Computed values

We ran BEEF-vdW on Ga(BH4)Cl2 (P21/m) (compare: elements) and found that its formation energy calculated with the BEEF-vdW functional is -0.391 eV atom⁻¹ and its BEEF-vdW ensemble standard deviation of the formation energy is 0.100 eV atom⁻¹.
When TiCoH4 (P4/nmm) (compare: mixture) is calculated with BEEF-vdW, the formation energy calculated with the BEEF-vdW functional is -0.063 eV atom⁻¹, the BEEF-vdW ensemble standard deviation of the formation energy is 0.082 eV atom⁻¹, the spread in the energy relative to the mixture of competing phases is 38 meV/atom and the ensemble fraction with E < E(competing-phase mixture) is 0.0 %.
When Ba2Nb5O9 (P4/mmm) (compare: mixture) is calculated with BEEF-vdW, the formation energy calculated with the BEEF-vdW functional is -2.571 eV atom⁻¹, the BEEF-vdW ensemble standard deviation of the formation energy is 0.267 eV atom⁻¹, the spread in the energy relative to the mixture of competing phases is 3 meV/atom and the ensemble fraction with E < E(competing-phase mixture) is 100 %.
When ZrTi2B2C (Cmmm) (compare: mixture) is calculated with BEEF-vdW, the formation energy calculated with the BEEF-vdW functional is -0.829 eV atom⁻¹, the BEEF-vdW ensemble standard deviation of the formation energy is 0.102 eV atom⁻¹, the spread in the energy relative to the mixture of competing phases is 13 meV/atom and the ensemble fraction with E < E(competing-phase mixture) is 0.0 %.
We ran BEEF-vdW on SrThO3 (R3c) (compare: mixture) and found that its formation energy calculated with the BEEF-vdW functional is -3.434 eV atom⁻¹, its BEEF-vdW ensemble standard deviation of the formation energy is 0.335 eV atom⁻¹, its spread in the energy relative to the mixture of competing phases is 43 meV/atom and its ensemble fraction with E < E(competing-phase mixture) is 14 %.
We ran BEEF-vdW on AlB2-type VB2 (P6/mmm) (compare: elements) and found that its formation energy calculated with the BEEF-vdW functional is -0.739 eV atom⁻¹ and its BEEF-vdW ensemble standard deviation of the formation energy is 0.108 eV atom⁻¹. Measurements on VB2 (P6/mmm) find a formation enthalpy of -203.7 kJ/mol, or -0.7037 eV/atom (298 K, phase equilibria).
We ran BEEF-vdW on BaZnGe (P63/mmc) (compare: unasked) and found that its formation energy calculated with the BEEF-vdW functional is -0.527 eV atom⁻¹ and its BEEF-vdW ensemble standard deviation of the formation energy is 0.088 eV atom⁻¹.
When LaPtGe (P-6m2) (compare: structure) is calculated with BEEF-vdW, the formation energy calculated with the BEEF-vdW functional is -1.063 eV atom⁻¹, the BEEF-vdW ensemble standard deviation of the formation energy is 0.099 eV atom⁻¹, the σ(ΔE) relative to the lower-energy polymorph reported in its trial is 17 meV/atom and the ensemble probability of a negative energy relative to the trial's reported lower-energy structure is 35 %.